## tetragonal KRu2P2 (I4/mmm, tetragonal)
r2SCAN+rVV10 results
computed bandgap: 0.0 eV

## rhombohedral La3Rh7Pd2 (R-3m, rhombohedral)
DFT (r2SCAN) results
computed bandgap: 0.0 eV

## tetragonal InSn2Br5 (I4/mcm, tetragonal)
hybrid DFT (HSE06) results
computed bandgap: 3.0 eV

## triclinic Cu8In4Al4OTe15 (P1, triclinic)
HSEsol results
computed bandgap: 1.2 eV

## cubic Ba12In3O4 (Im-3, cubic)
r2SCAN+rVV10 results
computed bandgap: 0.0 eV

## BiInSe (Pnma)
hybrid DFT (HSE06) results
computed bandgap: 1.1 eV

## trigonal SnGeTe3 (P-31m, trigonal)
hybrid DFT (HSE06) results
computed bandgap: 0.0 eV

## rhombohedral InCrO3 (R3c, rhombohedral)
hybrid DFT (HSE06) results
computed bandgap: 3.5 eV

## monoclinic YSc3O6 (P21/m, monoclinic)
evGW0 results
computed bandgap: 5.2 eV

## α-BaZn2As2 (Pnma, orthorhombic)
hybrid DFT (HSE06) results
computed bandgap: 0.7 eV
expt.: BaZn2As2 (tetragonal ThCr2Si2-type (beta), I4/mmm): band gap = 0.23 eV (ceramic, four-probe dc conductivity)

## rhombohedral KLaSe2 (R-3m, rhombohedral)
hybrid DFT (HSE06) results
computed bandgap: 3.0 eV

## ZnGaPS (R3m)
G0W0 with spin-orbit coupling results
computed bandgap: 3.0 eV

## triclinic Ba7CaAs16S32 (P1, triclinic)
HSEsol results
computed bandgap: 2.7 eV

## monoclinic YBiO4 (P2/c, monoclinic)
hybrid DFT (HSE06) results
computed bandgap: 2.1 eV

## rhombohedral Tb2Ta2C3 (R-3m, rhombohedral)
DFT (r2SCAN) results
remark: 4f levels left out
computed bandgap: 0.0 eV

## MnFe2B4 (Immm)
DFT (r2SCAN) results
computed bandgap: 0.0 eV